At the GW (G0W0@PBEsol) level, ordered Ga$_{0.5}$Al$_{0.5}$Sb$_{0.25}$As$_{0.75}$ (Fmm2) shows a theoretical minimum direct band gap of 1.316 eV. According to PBE0@PBE, cubic potassium hexabromotellurate(IV) has a theoretical bandgap energy of 3.20 eV. As measured, K2TeBr6 (P21/c) has an optical gap of 2.17 eV (optical). According to DFT-PBEsol, Sr$_3$CuFe$_2$O$_6$ (P4/mmm) has a cell volume per atom of 12.8 Å³ per atom. At the optB88-vdW level, ordered Zr$_{0.5}$Ti$_{0.5}$NbN$_2$ (R3m) (+2% (0001) biaxial strain, out-of-plane dimension fixed) shows a density of states within about 0.2 eV of the Fermi energy of 0.420 states/eV per atom. According to DFT (LDA), InGa$_2$As$_3$ (Cm) (remark: doubtful: it includes the strain energy of another functional's geometry) has an energy measured from that of the Pm ordering with an unlike-pair fraction of 50% of 6.417 meV atom⁻¹. At the DFT-PBEsol level, 2H-carborundum shows an arithmetic mean of the Voigt and Reuss shear moduli of 184.7 GPa, a Young's modulus (Voigt–Reuss–Hill average) of 433.8 GPa, an energy difference ΔE with respect to the R$\bar{3}$m phase of -332.4 meV atom⁻¹, a polycrystalline Poisson's ratio ν (Hill average) of 0.174 and a H$_V$ (empirical estimate) of 27.89 GPa. Measurements on SiC (6H, P63mc) find a Poisson's ratio of 0.17. Measurements on SiC (phase not stated) find a Knoop hardness of 2480 kgf/mm² (100 g load). Measurements on SiC (α, P63mc) find a shear modulus of 177 GPa (ceramic, sintered) and a Young's modulus of 483 GPa. According to DFT (LDA), Ge$_9$Sn$_2$Si (Cm) (+1.5% strain applied along the [001] axis) has an a-axis length of 7.043 Å, a b-axis length of 12.15 Å, a length of lattice vector c of 7.140 Å, a mass per unit volume of 5.319 g/cc, an average distance from each atom to its closest neighbor of 2.447 Å and a minimum first-shell coordination distance d$_{min}$ of Sn of 2.578 Å. According to TPSS, ordered Zr$_{0.5}$Hf$_{0.5}$N (P$\bar{6}$m2) has a cell volume per atom of 11.9 Å³ per atom. At the DFT-PBEsol level, Sr$_2$RuPbO$_6$ (I4/m) shows a magnetic moment per atom of 0.23 Bohr magnetons per atom. According to rVV10, Ga$_2$NP (P$\bar{3}$m1) has a density of states within about 0.2 eV of the Fermi energy of 0.275 states/eV per atom. According to DFT-PBEsol, BaAu5 (P6/mmm) (+1.5% uniaxial strain along [1-100]) has an energy relative to the unstrained structure of 0.302 meV atom⁻¹ and a σ (uniaxial, tension positive) of 0.471 GPa. At the GW (G0W0@PBE) level, Zn3SSeTe (P3m1) (+1.5% biaxial strain in the (0001) plane) shows a theoretical bandgap energy of 0.88 eV.